Within MS2, Ge replacing Se (Ge_Se) (site 2 of 4) in 4Hc-tantalum(IV) selenide (P6_3mc, hexagonal) (12.5% Ge doping) is found to have a density of states within about 0.4 eV of the Fermi energy of 0.606 states/eV per atom. Within LDA, a film, in (100) orientation, of WCo3 (film thickness ca. 8 Å, {0001} surface in the underlying hexagonal setting, Ir substitution at the outermost Co positions) is found to have a density of states within about 0.2 eV of the Fermi energy of 0.991 states/eV per atom, a spin polarization near the Fermi level of -1.54 % and a max. atomic spin moment ms of 0.537 μ_B. Within HSE12s, WSTe (001) (F-43m, cubic) (d_slab = 5.1 Å) (remark: doubtful) is found to have a computed VBM–CBM gap of 0.46 eV. Within vdW-DF-cx, TaMoIr3Co3 (Amm2, orthorhombic) (remark: doubtful: the result may owe much to the strain of another method's geometry) is found to have a density of states within about 0.4 eV of the Fermi energy of 0.777 states/eV per atom. Pt5NiGeSi2 (010) (Amm2, orthorhombic) (d_slab = 5.8 Å) was studied in r2SCAN+rVV10 (remark: doubtful: it includes the strain energy of another functional's geometry), where its surface energy γ equals 2.03 J/m2. Within r2SCAN+SOC, Ba2CaAg2S4 (010) (C2/m, monoclinic) (d_slab = 8.1 Å) (remark: doubtful: it includes the strain energy of another functional's geometry) is found to have a surface energy γ of 0.86 J/m2. Within HSE, a neutral H interstitial defect (H_i) in Zr6CoSe2 (P31m, trigonal) (27-atom host supercell, chemical potentials taken from the elemental phases) (remark: doubtful: it includes the strain energy of another functional's geometry) is found to have a formation enthalpy of -0.27 eV. Zn substituting for Al (8-fold site) in Y3ScAl4 (P4/mmm) (1 in 16) was studied in HSE, where its substitutional energy equals -0.03 eV. The (110) surface of LaNiBi (F-43m) (9.4 Å film) was studied in r2SCAN+rVV10, where its computed VBM–CBM gap equals 0.46 eV. Within GGA-PBEsol, Rh replacing Ti (Rh_Ti) in Ti3Al (trititanium aluminide) (P6_3/mmc, hexagonal) (1 out of 18) is found to have a computed highest occupied to lowest unoccupied eigenvalue gap of 0.000 eV. Within r2SCAN+D3(BJ)-ATM, vanadium replacing Hf (site 2 of 3) in Hf3ZrS5Se3 (P3m1, trigonal) (1 out of 9) (remark: doubtful: the moment doesn't fit the electron count, so bands are partly filled on this k-mesh) is found to have a computed highest occupied to lowest unoccupied eigenvalue gap of 0.000 eV. GeSi5 (001) (P2/c, monoclinic) (H-passivated thin film, t = 16.4 Å) was studied in sX-LDA (remark: doubtful: the cell's symmetry or starting geometry may have kept it from a lower structure), where its computed smallest valence-to-conduction band gap at the same k-point equals 1.084 eV. Ba4Ag3Ga (Pmm2, orthorhombic) was studied in HSE, where its density of states within about 0.4 eV of the Fermi energy equals 0.668 states/eV per atom. Within TM, the neutral Hf self-interstitial (Hf_i) in Hf3Si2 (P4/mbm, tetragonal) (30-atom simulation cell) is found to have a density of states within about 0.4 eV of the Fermi energy of 0.501 states/eV per atom. BiBO3 (bismuth orthoborate) (P2_1/c, monoclinic) was studied in HSE, where its volume per atom equals 13.4 Å^3/atom. As measured, it has a volume of 13.07 Å³/atom (diffraction). Hf2Ta3 (001) (C2/m, monoclinic) (d_slab = 8.7 Å) was studied in r²SCAN, where its density of states within about 0.2 eV of the Fermi energy equals 1.071 states/eV per atom. Within HSE, Hf2Ni4ZnAl (10-10) (P-3m1, trigonal) (d_slab = 7.0 Å) (remark: doubtful: it includes the strain energy of another functional's geometry) is found to have a surface energy γ of 2.44 J/m2. A neutral O interstitial defect (O_i) in Ni6ZnAl8 (R-3, rhombohedral) (60-atom host supercell, chemical potentials taken from the elemental phases) was studied in SOGGA (remark: doubtful: it includes the strain energy of another functional's geometry), where its formation enthalpy equals -1.88 eV. Within r2SCAN+D4, a substitutional Rb impurity at the K site (next to 4 Bi, 1 K and 6 Na) in K3Na3Bi2 (P3m1, No. 156) (1-in-12 replacement) is found to have a substitutional energy of 0.16 eV. Within r²SCAN, Pt substituting for Cu in CoNiCuAl2 (P3m1) (1 in 6) is found to have an a of 3.926 Å, a lattice constant c of 4.892 Å, a doped-site bond distance d_avg, averaged over the 11 nearest neighbours of 2.644 Å and a lattice volume change on a per-atom basis of 0.856 %. Within rVV10, Bi2SbGaTe6 (Pm, monoclinic) is found to have an E_form of -0.16 eV/atom. Within r²SCAN, CoNi3Al3 (Imm2) is found to have a net spin moment of 0.22 μB/atom. Ni3Fe5 (Cmmm, orthorhombic) was studied in WC, where its net spin moment equals 1.80 μB/atom. Experimentally, Fe0.625Ni0.375 (alloy) has a saturation moment per atom of 1.914 μB (2 K, mean moment, mainly fcc). Within GFN1-xTB (tight binding), W2TiMoS8 (Pmm2) (remark: doubtful: it relaxed to a cell whose proportions differ from the given one's by over 8%) is found to have a density of states within about 0.4 eV of the Fermi energy of 0.365 states/eV per atom. A two-dimensional (2D) nanosheet of Sn2S3Se (C2/m, monoclinic) (1-layer) was studied in LDA, where its conduction band minimum below the vacuum level equals 5.36 eV. Ta4Re3Ir (Pmmm, orthorhombic) was studied in HSE, where its volume per atom equals 16.1 Å^3/atom. CdBiSb (11-20) (P3m1, trigonal) (d_slab = 12.8 Å) was studied in PET-OMat-S (machine-learned potential), where its surface energy γ equals 0.28 J/m2. Er substituting for Sn in Ti2Sn (P63/mmc) (25% Er) was studied in GGA-PBEsol (remark: doubtful: the average over energy may be far from the value at the Fermi level itself, and can even change the other way), where its density of states within about 0.4 eV of the Fermi energy equals 1.437 states/eV per atom. Within rev-vdW-DF2, Mg5PdZn2 (Fmmm) is found to have a density of states within about 0.4 eV of the Fermi energy of 0.316 states/eV per atom. A neutral H interstitial defect (H_i) in TiNbZn2 (P4/mmm, tetragonal) (32-atom simulation cell) was studied in rMS-RPBEl, where its density of states within about 0.4 eV of the Fermi energy equals 0.620 states/eV per atom. TbIr2B2 (100) (Fddd, orthorhombic) (d_slab = 4.4 Å) was studied in GGA-PBEsol, where its surface energy γ equals 2.06 J/m2. YAlN2 (100) (Pna2_1, orthorhombic) (d_slab = 11.9 Å) was studied in r²SCAN, where its IP equals 3.22 eV.